Computed values

TiPtSi (space group F-43m) was studied in PET-OMat-S (machine-learned potential), where its mean atomic volume equals 17 Å3/atom.
Within r2SCAN, ordered HfGe0.5Si0.5O4 (space group C2/m) is found to have a mean atomic volume of 10 Å3/atom.
Within EAM (force field), Au (space group I4/mmm) is found to have a mean atomic volume of 17 Å3/atom. In experiments on Au (Fm-3m), the volume is 16.96 Å³/atom (diffraction).
Within rev-vdW-DF2, TaNbMoWSe8 (space group Pmm2) is found to have a mean atomic volume of 21 Å3/atom.
Within PBEsol, In8P3As2Sb3 (space group Pm) is found to have a mean atomic volume of 29 Å3/atom.
Ga4NAs3 (space group I-42m) was studied in PBE, where its mean atomic volume equals 20 Å3/atom.
Within rVV10, SnO (space group Pmn21) is found to have a mean atomic volume of 20 Å3/atom. As measured, SnO (P4/nmm) has a volume of 17.48 Å³/atom (diffraction).
Within SevenNet-0 (machine-learned potential), ordered ZnS0.5Se0.5 (space group R3m) is found to have a mean atomic volume of 22 Å3/atom.